crystal	space group	system	functional	result	lab value
orthorhombic Ti$_3$NbMn$_4$	Pmmm	+2.25% shear strain between [010] and [100]	PBEsol	DOS within ~0.2 eV of E$_F$ 0.913 states/eV per atom; E(ε) − E(0) 1.072 meV per atom; tangential stress 1.264 GPa	-
triclinic Cs$_4$AuI$_2$Cl	P$\bar{1}$	-	PBEsol	computed band gap 3.31 eV	-
Sc3Ni2Hg	P4/mmm	-	MS1	mean atomic volume 17.6 Å³ per atom	-
Cd7S3Te4	R3m	-	r2SCAN	E$_{form}$ -0.61 eV atom⁻¹	-
tetragonal KTlCl$_4$	I4$_1$/a	+1.5% biaxial strain in the (100) plane	HSE06	mean atomic volume 32.8 Å³ per atom	unstrained KTlCl4 (I41/a): volume 30.33 Å³/atom (diffraction)
tetragonal CaAu$_2$Sn$_7$	I4/mmm	+1.5% uniaxial strain along [001]	HSE06	DOS within ~0.2 eV of E$_F$ 0.390 states/eV per atom	-
Al$_6$AgRhRu$_2$	Amm2	-	r²SCAN+rVV10	mean atomic volume 14.0 Å³ per atom	-
RhCd3Cu4	I4/mmm	-	r2SCAN	mean atomic volume 14.9 Å³ per atom	-
Ti2VCN2	I4mm	at 8 GPa	HSE06	computed band gap 0.00 eV	-
BaSmGe2	Cmcm	-	PBEsol	net magnetization 1.51 Bohr magnetons per atom	-
Ni5ZnAl2	Cmmm	-	r2SCAN	lattice parameter a 6.671 angstrom; lattice constant b 7.352 angstrom; length of lattice vector c 3.677 angstrom; D$_{calc}$ 7.602 g/cm3; ⟨d$_{NN}$⟩ 2.447 angstrom	-
rhombohedral Li$_7$TaO$_6$	R3	+1% biaxial strain in the (10-10) plane	PET-MAD-S 1.6+D3(BJ) (machine-learned potential)	mean atomic volume 9.1 Å³ per atom	-